DFT results

SevenNet-l3i5 (machine-learned potential) gives CdHg2ZnTe4 (I-4) (-0.8% biaxial strain in the (001) plane) an average volume per atom of 34.6 Å³ per atom.
r²SCAN predicts that Rb2Cu2TiS4 (P42/mcm) (+0.5% biaxial strain in the (001) plane) has an average volume per atom of 23.2 Å³ per atom. In experiments on unstrained Rb2Cu2TiS4 (P42/mcm), the volume is 22.95 Å³/atom (153 K, diffraction).
rev-vdW-DF2 gives Pt₂HfSe₆ (C2/m) an average volume per atom of 23.4 Å³ per atom.
r²SCAN predicts that Sr2Mg2SiGe (Pmc21) has an average volume per atom of 25.5 Å³ per atom.
GGA-PBEsol predicts that Cd7ZnSeTe7 (R3m) (-1% biaxial strain in the (0001) plane) has an average volume per atom of 32.4 Å³ per atom.
r²SCAN predicts that VCuO₃ (Im3̄) has an average volume per atom of 9.4 Å³ per atom.
BEEF-vdW gives NiIrSi (P4/nmm) (pressurized to 1.5 GPa) an average volume per atom of 12.6 Å³ per atom.
PET-OMat-S (machine-learned potential) gives Nb2Co3Sn2 (R3m) an average volume per atom of 16.1 Å³ per atom.
r2SCAN+rVV10 predicts that PdVS₂ (P6̄m2) has an average volume per atom of 15.7 Å³ per atom.
GGA-PBEsol predicts that ZnCo₃Y₄ (Pmm2) (ε_biax = +1% in the (010) plane) has an average volume per atom of 20.3 Å³ per atom.
r2SCAN+D4 gives C₂H₈N₂ (P2₁/c) (pressurized to 3 GPa) an average volume per atom of 6.0 Å³ per atom. In experiments on C2H8N2 (P21/c) at ambient pressure, the volume is 6.74 Å³/atom (296 K, diffraction).
GGA-PBEsol predicts that W₅Mn (Cmmm) ((001)-layered antiferromagnetic order) has an average volume per atom of 14.9 Å³ per atom.
LDA gives chromium(II) telluride (I4̄m2) (remark: not the ground state) an average volume per atom of 24.0 Å³ per atom. Experimentally, CrTe (P63/mmc) has a volume of 21.31 Å³/atom (diffraction).
GGA-PBEsol gives In₅P₄As (R3̄m) an average volume per atom of 20.8 Å³ per atom.
GGA-PBEsol predicts that Ca₄SbAsBr₂ (I4̄m2) has an average volume per atom of 28.7 Å³ per atom.
PET-OMat-S (machine-learned potential) gives VHf₂Si₂ (P4/mbm) an average volume per atom of 16.6 Å³ per atom.
SevenNet-0+D3(BJ) (machine-learned potential) predicts that C₈H₂₆Al₂N₄ (P1̄) (pressurized to 1.5 GPa) has an average volume per atom of 7.6 Å³ per atom.
WC gives titanium orthosilicate (Cmmm) an average volume per atom of 9.2 Å³ per atom.
r²SCAN gives Sc3PtGaAl2SnGe (Ima2) an average volume per atom of 18.5 Å³ per atom.
GGA-PBEsol predicts that FeRbO₆I (P312) (remark: doubtful: two programs disagree under PBEsol) has an average volume per atom of 15.8 Å³ per atom.
r²SCAN predicts that Co₂Ti₅ (C2/c) (+2% axial strain in the [010] direction) has an average volume per atom of 15.3 Å³ per atom.
rSCAN predicts that HgMgTe₂ (Pmn2₁) (+0.75% axial strain in the [010] direction) has an average volume per atom of 34.8 Å³ per atom.
rVV10 gives Si₂SbTe₂Se (Pm) an average volume per atom of 28.4 Å³ per atom.
GGA-PBEsol predicts that Mg₃Ni₂Y (P6/mmm) has an average volume per atom of 18.1 Å³ per atom.
GGA-PBEsol gives sigma-AlTa₂ (+0.5% axial strain in the [100] direction) an average volume per atom of 16.8 Å³ per atom.
PET-OMat-S (machine-learned potential) predicts that TaTiRuO₆ (P4₂nm) has an average volume per atom of 11.2 Å³ per atom.
r²SCAN predicts that ZrNi2Ge (P63/mmc) (+1.6% biaxial strain in the (0001) plane) has an average volume per atom of 14.5 Å³ per atom.
WC gives InScZnO4 (R3m) (-1% biaxial strain in the (0001) plane) an average volume per atom of 12.5 Å³ per atom.
GGA-PBEsol gives Ga₄CdSb₄Se (R3m) an average volume per atom of 28.5 Å³ per atom.
r²SCAN predicts that Sn₆NO (R3̄) has an average volume per atom of 21.6 Å³ per atom.
PET-OMat-S (machine-learned potential) gives NiCr (P4/mmm) an average volume per atom of 11.0 Å³ per atom.
r²SCAN predicts that VNi2Si (P21/m) (at 10 GPa) has an average volume per atom of 11.0 Å³ per atom.